Calculated properties

formula & symmetry & case & functional & remark & V/N [Å³ per atom] & measured \\
\hline
NbMo$_2$ & P$\bar{3}$m1 & - & SevenNet-0 (machine-learned potential) & - & 16.7 & - \\
WS$_2$ & R$\bar{3}$m & - & r2SCAN+D3(BJ) & - & 17.9 & WS2 (R3m): volume = 17.74 Å³/atom (diffraction) \\
Mn$_2$CoGa & F$\bar{4}$3m & - & MS-PBEl & doubtful: the run may have ended in a false, metastable or unconverged electronic or spin state & 12.8 & - \\
In$_2$NbVO$_8$ & C2/m & 2 + 2 superlattice & DFT (r2SCAN) & - & 14.2 & - \\
K$_2$BrCl & P4/mmm & 3 + 3 superlattice & DFT-PBEsol & - & 32.9 & - \\
Pd$_2$AlCu & Pmma & 4 + 4 superlattice & DFT (r2SCAN) & - & 13.7 & - \\
Ir$_2$PtNi & I$\bar{4}$m2 & - & hybrid DFT (HSE06) & - & 13.4 & - \\
Mg$_2$SnSiN$_4$ & Pm & 2 + 2 superlattice & DFT-PBEsol & - & 12.3 & - \\
CoCuPtAl$_2$ & Pmn2$_1$ & 2 + 2 superlattice & DFT (r2SCAN) & - & 13.1 & - \\
AgAu & P4/nmm & 2 + 2 superlattice & DFT (LDA) & - & 16.6 & - \\
Ir$_2$Pb$_3$ & P$\bar{3}$m1 & - & optB88-vdW & - & 23.9 & - \\
CuNiZn$_2$Ge & P2/c & 2 + 2 superlattice & hybrid DFT (HSE06) & - & 14.2 & - \\
CdHgTe$_2$ & P3m1 & 3 + 3 superlattice & PET-OMat-S+D3(BJ) (machine-learned potential) & - & 35.0 & - \\
VPdAu & Pmmm & 1 + 1 superlattice & DFT (r2SCAN) & - & 15.0 & - \\
ZrNbCN & Pmma & - & DFT-PBEsol & - & 11.4 & - \\
Ti$_2$GaC & R3m & - & DFT (r2SCAN) & - & 13.6 & - \\
SrEuCa$_2$Mg$_2$P$_2$As$_2$ & Cm & 1 + 1 superlattice & MACE-MPA-0 (machine-learned potential) & - & 25.6 & - \\
Nb$_5$RuSi$_2$ & P$\bar{4}$m2 & - & r2SCAN+D3(BJ)-ATM & - & 15.7 & - \\
SnSi2Ge2C & Pc & 2 + 2 superlattice & DFT-PBEsol & - & 19.0 & - \\
LiScS2 & P3m1 & - & vdW-DF2 & - & 19.3 & - \\
Ba2SnPbO6 & P4/mmm & 1 + 1 superlattice & DFT (r2SCAN) & - & 14.9 & - \\
Ru$_2$SiGe & Fm$\bar{3}$m & 1 + 1 superlattice & hybrid DFT (HSE06) & - & 12.8 & - \\
Cr$_4$Mn$_6$AlIn & P4/mmm & 1 + 1 superlattice & optB86b-vdW & - & 11.8 & - \\
Sr$_2$AgMg & P2$_1$/m & - & r2SCAN+D3(BJ) & - & 34.7 & - \\